Calculated properties

Calculations on monoclinic BiSbO4 (space group No. 14) (-4.5% equibiaxial strain in (001), other strain components zero) with GLLB-SC yield a calculated smallest direct gap of 3.076 eV. With rev-vdW-DF2, we obtain for AlB5As6 (space group Pm) a lattice constant a of 6.112 Å, a lattice constant b of 3.491 Å, a lattice constant c of 8.634 Å, a density of 4.782 g/cm³, a mean distance to the nearest neighbour of 2.108 Å and a β of the conventional cell of 90.35 °. With DFT-PBEsol, we obtain for orthorhombic ordered Mg0.5Cd0.5F2 (space group No. 65) (+3% equibiaxial strain in (010), other strain components zero) a mean distance to the nearest neighbour of 2.091 Å, a shortest distance from Mg to its first shell of neighbours of 2.049 Å and a longest distance from Mg to its first shell of neighbours of 2.086 Å. Calculations on trigonal La3ScO6 (space group No. 156) (in the La3YO6 lattice) with DFT-PBE yield a mean distance to the nearest neighbour of 2.329 Å and a mean distance from the Sc site to its 4 nearest neighbours of 2.195 Å. With GFN1-xTB (tight binding), we obtain for orthorhombic ordered Ga0.75Al0.25As (space group No. 25) ((100) plane strained biaxially by -1%) a volume of 23.1 Å³/atom. With SevenNet-0 (machine-learned potential), we obtain for rhombohedral Mg2Mn3AlSe8 (space group No. 166) a volume of 22.8 Å³/atom. Calculations on orthorhombic AuAg2Ga2 (space group No. 41) with DFT-PBE yield a calculated band gap of 0.00 eV. With DFT-PBE, we obtain for cubic Zr3Fe3C (space group No. 227) a largest spin moment on one atom of 2.120 μB. With MACE-MPA-0 (machine-learned potential), we obtain for wurtzite ZnS ((0001) plane strained biaxially by +2.4%) a volume of 21.0 Å³/atom. When unstrained ZnS (P63mc) is measured, the volume is 19.81 Å³/atom (diffraction). With DFT-r2SCAN, we obtain for ScInN2 (space group Pmn21) (+1.6% uniaxial strain along [001]) a hole mass (harmonic mean over directions) of 1.037 m_e, an energy relative to the unstrained cell of 0.950 meV/atom and a uniaxial stress, positive in tension of 1.314 GPa. With MACE-MPA-0 (machine-learned potential), we obtain for tetragonal RuIr (space group No. 123) ((001) plane strained biaxially by +0.75%) an energy relative to the unstrained cell of 3.381 meV/atom and a mean in-plane stress, positive in tension of 5.001 GPa. With DFT-PBE, we obtain for a nanosheet of ordered InTe0.25S0.75 (biaxial in-plane strain ε = +1%) (remark: doubtful) an ionization energy of 5.60 eV. With PET-OMAD-S (machine-learned potential), we obtain for hexagonal InP (space group No. 187) a shear modulus (Hill average) of 22.96 GPa, a Young's modulus (Hill average) of 62.11 GPa, an energy relative to the zinc blende structure of 340.5 meV/atom, a Poisson's ratio (Hill average) of 0.353, a longitudinal speed of sound in a polycrystal of 4.192 km/s and a transverse speed of sound in a polycrystal of 2.000 km/s. Measurements on InP (F-43m) find a shear modulus of 33 GPa, a Young's modulus of 95 GPa (polycrystal) and a longitudinal speed of sound of 5.13 km/s. Measurements on InP (zincblende, F-43m) find a Poisson's ratio of 0.369 (300 K, stress and strain within {111} plane; derived from measured elastic constants, ultrasonic wave velocity) and a transverse speed of sound of 3.103 km/s (300 K, one of two shear modes). With DFT-PBE, we obtain for tetragonal ZrNbCN (space group No. 123) (P4/mmm ordered phase, 33% dissimilar pairs) a formation energy of -1.07 eV/atom. Calculations on Be2InN2Cl (space group P-6m2) with SevenNet-l3i5+D3(BJ) (machine-learned potential) yield a bulk modulus of 191 GPa. Calculations on cubic SrTiO3 (space group No. 221) with WC yield a calculated band gap of 1.80 eV. Experimentally, SrTiO3 (Pm-3m) has a band gap of 3.2 eV (298 K). Calculations on trigonal ordered AlP0.5As0.5 (space group No. 156) with r2SCAN+D3(BJ) yield a calculated smallest direct gap of 2.531 eV. With DFT-PBE, we obtain for monoclinic La2YLuO6 (space group No. 6) ((100) plane strained biaxially by -0.8%) a mean electron effective mass of 1.45 m_e. Calculations on rhombohedral ordered AlP0.75As0.25 (space group No. 160) with GFN1-xTB (tight binding) yield a volume of 21.5 Å³/atom. With WC, we obtain for a sheet of BiVBr6 (+2% uniaxial strain along a shortest lattice vector) a net magnetic moment of 0.25 μB/atom. With DFT-HSE06, we obtain for anti-ReO3 Cu3N (uniaxially strained by -2.4% along [001]) a calculated band gap of 0.80 eV. Experiment gives unstrained Cu3N (Pm-3m) a band gap of 1.75 eV. Calculations on cubic Na4H3F (space group No. 221) (uniaxially strained by +0.5% along [110]) with DFT-PBEsol yield a mean electron effective mass of 0.46 m_e. With r2SCAN+D3(BJ), we obtain for rhombohedral Bi2Te3 (space group No. 166) a mean electron effective mass of 0.11 m_e. Measurements on Bi2Te3 (R-3m) find an electron mass of 0.58 m_e (tetradymite, density-of-states). Calculations on Li2TiF6 (space group P42/mnm) with PET-OMat-S+D3(BJ) (machine-learned potential) yield a bulk modulus of 56 GPa.